First-principles data

When CsCdAs3O6 (space group R3) is calculated with LDA, the calculated band gap is 2.42 eV.
We ran optB88-vdW on zinc blende GaP (space group F-43m) and found that its calculated band gap is 1.35 eV. As measured, GaP (F-43m) has a band gap of 2.26 eV (300 K).
We ran B3LYP on Ba2ScTaO6 (space group Pmm2) (-1% biaxial strain in the (010) plane) and found that its calculated band gap is 2.71 eV. In the lab, unstrained Ba2ScTaO6 (Fm-3m) shows a band gap of 4.66 eV (powder, diffuse reflectance).
We ran PBE0@PBE on a sheet of SnPtS2Se2 (+1% uniaxial strain in its plane, at right angles to a shortest lattice vector) and found that its calculated band gap is 2.30 eV.
We ran HSE06+D3(BJ) on Ga2Al2NP3 (space group P1) and found that its calculated band gap is 1.76 eV.
We ran LDA on alpha-CsPbI3 (space group Pm-3m) (at 1 GPa) and found that its calculated band gap is 0.77 eV.
We ran r²SCAN+rVV10 on Ni2STe (space group R3m) and found that its calculated band gap is 0.00 eV.
We ran HSE06 on Rb2Ni3S4 (space group Fmmm) (-2.25% uniaxial strain along [010]) and found that its calculated band gap is 2.23 eV.
We ran GLLB-SC on 6H-SiC (space group P63mc) (+3.6% shear strain between [11-20] and [0001]) and found that its calculated band gap is 3.15 eV. Experimentally, unstrained SiC (6H, P63mc) has a band gap of 2.86 eV (300 K).
We ran revPBE on cubic BaSnO3 (space group Pm-3m) and found that its calculated band gap is 0.00 eV. As measured, BaSnO3 (Pm-3m) has a band gap of 3.1 eV (perovskite).
When a 2D slab of GeSb2Te4 is calculated with PBEsol, the calculated band gap is 0.37 eV.
When a 2D slab of Mo3S4Se2 is calculated with HSE06, the calculated band gap is 2.27 eV.
When GaBP2 (space group P3m1) is calculated with GW (G₀W₀@PBE), the calculated band gap is 1.00 eV.
When Ge3Si3N8 (space group Pm) (+0.75% uniaxial strain along [100]) is calculated with LDA, the calculated band gap is 3.38 eV.
We ran HSE06@PBE on SnSiO4 (space group F222) (-3% biaxial strain in the (001) plane) and found that its calculated band gap is 4.10 eV.
When TiP2S6 (space group Fdd2) is calculated with r²SCANh, the calculated band gap is 2.31 eV.
We ran HSE06@PBE on LaYAl2O6 (space group I-42m) (+1% uniaxial strain along [001]) and found that its calculated band gap is 5.38 eV.
When tetragonal LaOF (space group P4/nmm) (-3.6% uniaxial strain along [110], other dimensions held) is calculated with HSE06@PBE, the calculated band gap is 6.79 eV.
When GaInAsSb (space group Pmm2) is calculated with vdW-DF-C09, the calculated band gap is 0.00 eV.
We ran PBEsol on Sr2TiNbO6 (space group P4/mmm) (-0.8% uniaxial strain along [001]) and found that its calculated band gap is 0.00 eV.
When HgB2TiO6 (space group R-3) is calculated with GW (G₀W₀@PBEsol), the calculated band gap is 3.85 eV.
We ran PBE+D3 on Ga3AlO6 (space group Cm) and found that its calculated band gap is 2.43 eV. When Al0.5Ga1.5O3 (alloy, monoclinic beta, C2/m) is measured, the band gap is 5.15 eV (film, XPS energy loss onset).
When magnetite (Fe3O4) is calculated with PW91, the calculated band gap is 0.00 eV.
We ran PBEsol on MgZn7S6Se2 (space group P3m1) (-3% biaxial strain in the (0001) plane) and found that its calculated band gap is 1.43 eV.